Simulation summary

SevenNet-l3i5 (machine-learned potential) gives InAlO3 (space group Pm-3m) (on the lattice of YAlO3) a bulk modulus of 191 GPa.
PBE+D3(BJ) predicts that ordered WS1.5Te0.5 (space group Imm2, #44) (+2.4% biaxial strain in the (010) plane, other dimensions held) has an electron effective mass of 0.41 electron masses.
vdW-DF-cx predicts that LiZr2S4 (space group C2/m, #12) (-2.4% biaxial strain in the (100) plane) has a density of states within about 0.2 eV of the Fermi level of 0.305 states/eV per atom.
PBEsol predicts that Sn5Si2C3 (space group Cm, #8) has a volume of 19.3 Å³ per atom.
PBEsol gives Ge3SiO8 (space group R-3) (-1.2% biaxial strain in the (0001) plane) (remark: without LO-TO splitting) a highest zone-center phonon of 756 cm⁻¹.
PBE+D3(BJ) gives ordered P2Se0.5S2.5 (space group Cm, #8) a shortest distance from Se to its first shell of neighbours of 2.426 Å and a longest distance from Se to its first shell of neighbours of 2.471 Å.
r2SCAN+rVV10 gives an ultrathin sheet of ordered SnS0.5Se1.5 (remark: doubtful) an electron affinity of 5.19 eV.
Experiment gives LaScO3 (Pnma) a band gap of 6.0 eV (onset of optical conductivity). HSEsol predicts that LaScO3 (space group P3m1, #156) has a calculated band gap of 5.11 eV.
r2SCAN+D3(BJ) gives a sheet of Bi2Te2Se (+1.6% biaxial strain in its plane) an ionization energy of 5.74 eV.
PBE+D3(BJ) gives MgGeN2 (space group R3m) a lowest optical phonon at the zone centre (negative if imaginary) of 137.0 cm⁻¹.
Stillinger-Weber (force field) predicts that ordered CdS0.5Se0.5 (space group P3m1, #156) (remark: without LO-TO splitting) has a highest zone-center phonon of 369 cm⁻¹.
RPBE predicts that NiCu (space group Amm2, #38) has a volume of 11.7 Å³ per atom.
PBE gives Ce2Al2GeSi (space group Imm2, #44) (-1% uniaxial strain along [001]) a lattice constant a of 4.235 Å, a lattice constant b of 4.256 Å, a lattice constant c of 14.58 Å, a density of 5.496 g/cm³, a mean distance to the nearest neighbour of 2.683 Å and a shortest distance from Al to its first shell of neighbours of 2.412 Å.
PBE gives HfWVC3 (space group P-3m1) (P-3m1 order with 33% unlike pairs) a volume of 10.6 Å³ per atom.
PBEsol gives ordered ZnS0.625Se0.375 (space group P3m1, #156) (-1% uniaxial strain along [1-100]) an electron effective mass of 0.14 electron masses.
SevenNet-0 (machine-learned potential) predicts that Fe3Co3Mg2C2 (space group P4mm, #99) (+0.5% uniaxial strain along [110]) has an energy relative to the unstrained cell of 0.126 meV/atom and a uniaxial stress, positive in tension of 0.729 GPa.